Computed values

r2SCAN+rVV10 gives monoclinic In2SbSe5 [P2/c, No. 13] a cell volume per atom of 28 Å3/atom. r2SCAN gives CrRu3 [P63/mmc] a cell volume per atom of 13 Å3/atom. r2SCAN predicts that monoclinic Gd2NbO5 [C2/m, No. 12] has a cell volume per atom of 14 Å3/atom. r2SCAN gives orthorhombic SrCa2H6 [Pnma, No. 62] a cell volume per atom of 13 Å3/atom. r2SCAN predicts that cubic Be4SiP4 [P-43m, No. 215] has a cell volume per atom of 15 Å3/atom. r2SCAN gives La2YCuO5 [P21/m] a cell volume per atom of 16 Å3/atom. r2SCAN+rVV10 predicts that hexagonal Cu2As [P6_3/mmc, No. 194] has a cell volume per atom of 15 Å3/atom. In experiments on Cu2As (P4/nmm), the volume is 14.21 Å³/atom (diffraction). r2SCAN gives monoclinic ScTi3Mn8 [Cm, No. 8] a cell volume per atom of 15 Å3/atom. r2SCAN gives cubic Mn2VGe [Fm-3m, No. 225] a cell volume per atom of 14 Å3/atom. r2SCAN predicts that orthorhombic Cu5Si2S [Cmcm, No. 63] has a cell volume per atom of 14 Å3/atom. r2SCAN predicts that BaTaCu2As3 [C2] has a cell volume per atom of 24 Å3/atom. r2SCAN gives hexagonal Co2HfGe [P6_3/mmc, No. 194] a cell volume per atom of 14 Å3/atom. r2SCAN+rVV10 predicts that orthorhombic Au5SbS4 [Cmc2_1, No. 36] has a cell volume per atom of 22 Å3/atom. r2SCAN+U gives orthorhombic V2O3 [Pbca, No. 61] a cell volume per atom of 10 Å3/atom. Experimentally, V2O3 (R-3c) has a volume of 9.91 Å³/atom (diffraction). r2SCAN+rVV10 predicts that trigonal ordered In0.5Ga1.5Se3 [P-3m1, No. 164] has a cell volume per atom of 24 Å3/atom. r2SCAN gives monoclinic BaCaSn2Sb4 [P2_1/m, No. 11] a cell volume per atom of 34 Å3/atom. r2SCAN predicts that tetragonal KBaMn4Cu2As5 [I4mm, No. 107] has a cell volume per atom of 22 Å3/atom. r2SCAN predicts that monoclinic NiTa2N4 [P2/c, No. 13] (no spin) has a cell volume per atom of 12 Å3/atom. r2SCAN gives orthorhombic Sc2Re [Cmcm, No. 63] a cell volume per atom of 20 Å3/atom. r2SCAN+rVV10 predicts that orthorhombic TaBF8 [P2_12_12_1, No. 19] has a cell volume per atom of 13 Å3/atom. r2SCAN predicts that orthorhombic Y2Ge3N4 [Pma2, No. 28] has a cell volume per atom of 15 Å3/atom. r2SCAN gives Ir2O3F [P2/m] a cell volume per atom of 12 Å3/atom. r2SCAN+rVV10 predicts that triclinic Y2Pt2Te5 [P-1, No. 2] has a cell volume per atom of 30 Å3/atom. r2SCAN+rVV10 predicts that rhombohedral Y2GaP3 [R3m, No. 160] has a cell volume per atom of 22 Å3/atom.